Simulation summary

Formula	Symmetry	System	Functional	Remark	Result	observed
CaAlB3O7	Cmme	-	r2SCAN meta-GGA	-	specific heat at constant volume at 298 K 0.773 kJ/(kg K)	-
lead copper oxide PbCu2O2	C2/c, #15	-	r2SCAN meta-GGA	-	mean atomic volume 15.0 A^3/atom	volume 15.08 Å³/atom (diffraction)
alunite (KAl3(SO4)2(OH)6)	-	-	r2SCAN meta-GGA	-	average on-site IFC (K) 56 N/m; average on-site IFC (Al) 336 N/m; average on-site IFC (H) 279 N/m; average on-site IFC (S) 1276 N/m; average on-site IFC (O) 416 N/m	-
barium indium bismuth oxide Ba2InBiO	P21/m, #11	-	r2SCAN+rVV10	without LO-TO splitting	highest optical phonon frequency at Γ 387 cm⁻¹	-
nickel zinc silicide Ni2Zn3Si	Fd-3m, #227	-	r2SCAN meta-GGA	-	electron-phonon coupling strength 0.28; proportion of the total e-ph coupling strength λ carried by the three lowest-lying branches 8 %; critical temperature for superconductivity 0.00 K; anisotropic superconducting transition temperature 0.00 K; electronic heat capacity coefficient renormalised by electron-phonon coupling 5.3 mJ/(K² mol of formula units); sum of the spin-up and spin-down DOS at the Fermi energy 0.29 per eV per atom	-
ZnInON	Pmc21, #26	-	r2SCAN meta-GGA	-	O rms displacement from equilibrium along a, ⟨u_a²⟩^(1/2), at 298 K 0.081 Å; u_rms(O) along b at 298 K 0.084 Å; rms displacement of O along c at 298 K 0.082 Å; N rms displacement from equilibrium along a, ⟨u_a²⟩^(1/2), at 298 K 0.080 Å; u_rms(N) along b at 298 K 0.086 Å; rms displacement of N along c at 298 K 0.086 Å	-
TbTaO4 (terbium tantalate)	P2/c, #13	-	r2SCAN meta-GGA	-	Fröhlich α (electrons) 3.13; polaron binding energy E_pol (electron) 231 meV; polaron mass for electrons 3.5 m_0; hole Fröhlich coupling constant 3.47; E_bind of the hole polaron 258 meV; hole polaron effective mass 4.8 m_0	-
In2(CN2)3	R-3c, #167	-	r2SCAN meta-GGA	-	slope of ω(P) for the highest-energy phonon 10.8 cm-1/GPa; −d ln ω_max/d ln V 0.33; minimum of −∂ln ωi/∂ln V over modes with ωi ≥ 50 cm-1 -4.1; bulk modulus (K) 68 GPa	-
InSbSe4	P2/m	at 600 K	r2SCAN+rVV10	-	median group velocity of heat-carrying phonons along the direction of highest thermal conductivity 1.9 km/s; median phonon scattering time for heat-carrying modes in the direction of best heat conduction 4.2 ps	-
LuNi2B2C (lutetium nickel borocarbide)	I4/mmm, #139	-	r2SCAN meta-GGA	-	minimum B–C interatomic distance 1.49 Å; minimum Ni–B interatomic distance 2.07 Å; minimum Lu–C interatomic distance 2.43 Å	-
Mg3MoO6	R3	-	r2SCAN meta-GGA	signs depend on the cell's orientation	ionic Pockels coefficient r33 7.82 pm/V; ionic Pockels coefficient r13 3.17 pm/V; ionic Pockels coefficient r51 2.28 pm/V; ionic Pockels coefficient r41 -0.79 pm/V; ionic Pockels coefficient r22 -0.68 pm/V; ionic Pockels coefficient r11 -0.01 pm/V	-
SrMgB2O5	P21/c, #14	at a temperature of 300 K	r2SCAN meta-GGA	-	median MFP of heat-carrying phonons 18 nm; median velocity of the phonons responsible for heat conduction 2.9 km/s; median phonon scattering time for heat-carrying modes 5.2 ps	-